Experimentally, unstrained InF3 (VF3 type, R-3c) has a = 5.419, c = 14.43 Å. Calculations on InF3 (indium(III) fluoride) in R-3c (under biaxial strain of +0.75% in the (0001) plane) with PBEsol (remark: doubtful) yield a unit cell dimension a of 5.385 angstrom and a length of lattice vector c of 14.49 angstrom. With PBEsol, we obtain for BaNaBiS3 in P21/m a hole effective mass (harmonic mean over directions) of 0.922 m_e. Calculations on Hf7AlC2N2 in Pmm2 (+1.5% biaxial strain in the (001) plane) with LDA yield a calculated bandgap energy of 0.0 eV. Calculations on InHOSe in P21/m with SevenNet-0 (machine-learned potential) yield a ΔE_f of -1.0 eV per atom. As measured, TaS2 (P63/mmc) has a volume of 19.18 Å³/atom (diffraction). Calculations on 2H-TaS2 in P63/mmc with optB88-vdW yield a mean atomic volume of 20 Å³/atom. With HSE06, we obtain for Pb3SSe2 in C2/m (C2/m-type ordering) a mean atomic volume of 28 Å³/atom. Calculations on Ba3In2As2P2 in Cm with HSE06 yield a mean atomic volume of 31 Å³/atom. With SG4, we obtain for InWN3 in Pmc21 an onset energy of strong light absorption (abs. coeff. 10/μm) of 1.884 eV, a R at 589 nm of 43.24 %, a RI at 589 nm of 4.640, an extinction coefficient at 589 nm of 0.942, a RI at 193 nm of 2.190 and an extinction coefficient at 193 nm of 1.886. Calculations on PS3F in Pc (under biaxial strain of +1.2% in the (100) plane) with revPBE0 yield a calculated min. direct gap of 4.226 eV. With r2SCAN, we obtain for Na4Co7O16 in P21 an average first-shell bond length around the Na site of 2.223 angstrom. With PBEsol, we obtain for CdZn3S3Te in R3m a ΔE_f of -0.6 eV per atom. Calculations on Ti3Fe2Ag in P4/mmm with EAM (force field) yield a lowest optical-branch frequency at the BZ center (negative for an imaginary mode) of 85.33 cm^-1. With PBEsol, we obtain for Sc3Au2Ag in P4/mmm a ΔE_f of -0.7 eV per atom. Calculations on VTe in Cmcm (+2% biaxial strain in the (001) plane) with PBEsol yield a unit cell dimension a of 4.274 angstrom, a unit cell dimension b of 7.331 angstrom, a length of lattice vector c of 5.309 angstrom, a ρ of 7.128 g/cc, a mean nearest-neighbour distance of 2.721 angstrom and a distance from vanadium to the closest atom in its first coordination shell of 2.654 angstrom. With EAM (force field), we obtain for Pt3Cu7 in Cm a lowest optical-branch frequency at the BZ center (negative for an imaginary mode) of 66.56 cm^-1. With PBEsol, we obtain for CuCoCl3Br in P1 a net magnetic moment μ of 0.0 μB per atom. When unstrained VSe (P63/mmc) is measured, the volume is 16.59 Å³/atom (diffraction). With MACE-MPA-0 (machine-learned potential), we obtain for VSe (vanadium monoselenide) in P63/mmc (under biaxial strain of -1.2% in the (10-10) plane) (remark: not the ground state) a mean atomic volume of 18 Å³/atom. With PBEsol, we obtain for Ba2Al2O5 in Immm an electron effective mass of 0.50 m_e. With GLLB-SC, we obtain for SiSn in I-4 an electron effective mass of 0.27 m_e. With r2SCAN, we obtain for BaNiGe2 in Cmcm (on the lattice of CaNiGe2) a calculated bandgap energy of 0.0 eV. Calculations on CoPtSi2 in Pmc21 with r2SCAN yield a DOS within ~0.2 eV of E_F of 0.195 states/eV per atom, a G_VRH of 110.1 GPa, a Young's modulus E in the Hill approximation of 279.5 GPa, a Voigt-Reuss-Hill Poisson ratio ν_VRH of 0.269, a speed of sound (longitudinal, polycrystalline) of 5.976 km s⁻¹ and a transverse acoustic velocity v_T in polycrystalline form of 3.357 km s⁻¹. Calculations on VWRu2Ni4Si10 in C2 with r2SCAN yield a DOS within ~0.4 eV of E_F of 0.267 states/eV per atom. With HSE06, we obtain for AlGa3PAs2Sb in P1 a mean atomic volume of 24 Å³/atom. Calculations on LaPdPtGe2 in I-4m2 with MACE-MPA-0 (machine-learned potential) yield a G_VRH of 31.15 GPa, a Young's modulus E in the Hill approximation of 84.48 GPa, a C11 of 147.1 GPa, a C12 of 47.90 GPa, a C13 of 91.23 GPa and a C33 of 137.8 GPa. Calculations on SrNiGa6 in P4/mmm with MACE-MPA-0 (machine-learned potential) yield a lowest optical-branch frequency at the BZ center (negative for an imaginary mode) of 52.22 cm^-1. Calculations on AlRuNi2C in P4/mmm with PBEsol yield a lowest optical-branch frequency at the BZ center (negative for an imaginary mode) of 114.9 cm^-1. Calculations on NaAu3HfTe4 in P-43m (+1.2% biaxial strain in the (001) plane) with HSE06 yield a ρ of 7.612 g/cc, a mean nearest-neighbour distance of 2.777 angstrom, a distance from tellurium to the closest atom in its first coordination shell of 2.719 angstrom, a longest Te–X distance (X = first-shell neighbor) of 2.976 angstrom and an ε_⊥ (normal to the (001) plane) of -1.292 %. With MS-B86bl, we obtain for In4Ga2Se5S in P3m1 (at 4 GPa) a hole effective mass (harmonic mean over directions) of 0.215 m_e. With GFN1-xTB (tight binding), we obtain for Si2GeSn in Pmm2 (biaxially strained by +4.5% in the (001) plane, cell otherwise fixed) a lowest optical-branch frequency at the BZ center (negative for an imaginary mode) of 75.60 cm^-1. With PBEsol, we obtain for Mn2NiPdAl4 in Pmmm (under biaxial strain of +3% in the (001) plane) a calculated bandgap energy of 0.0 eV. Measurements on CsUF6 (R-3) find a volume of 19.58 Å³/atom (diffraction). Calculations on CsUF6 (cesium hexafluorouranate(V)) in R-3 with revM06 yield a mean atomic volume of 18 Å³/atom. With MS2, we obtain for LiAlO2 (lithium aluminum oxide) in Aem2 (remark: doubtful: it includes the strain energy of another functional's geometry) an energy relative to the ordered I-42d structure of 91.88 meV per atom.